When Ti2NbRu (P4/nmm) is calculated with DFT-PBEsol, the calculated band gap is 0.00 eV. When CsHgSF (P-1) is calculated with DFT-HSE06, the energy of formation is -1.43 eV/atom. We ran PBE+U on Sr2Ca2Mn3O9 (Imm2) and found that its density is 4.57 g/cm³. We ran r²SCAN+rVV10 on LuAcCl6 (P-6) and found that its volume is 25.5 Å³/atom. When LiH6AsO6 (P3) (gap: HSE06, wavelength: 589, thickness: 500) is calculated with r²SCAN+rVV10 with independent particles and HSE06's gap, the electronic permittivity by independent particles is 2.74. We ran a study of an altermagnet's splitting in HSE06 (with r²SCAN's k-mesh correction) on PbCu5O6 (Imma) (remark: from a coarse k-mesh) and found that its mean altermagnetic splitting in HSE06 is 0.008 eV. We ran DFT-r2SCAN on LuPtSi (P-62m) and found that its density is 12.75 g/cm³, its energy above competing phases is 87 meV/atom, its cohesive energy is 6.08 eV/atom and its states at Fermi level is 0.36 per eV per atom. In experiments on BaFeO3 (R3m), the volume is 13.08 Å³/atom (293 K, diffraction). We ran PBE+U on BaFeO3 (R3m) and found that its volume is 13.5 Å³/atom.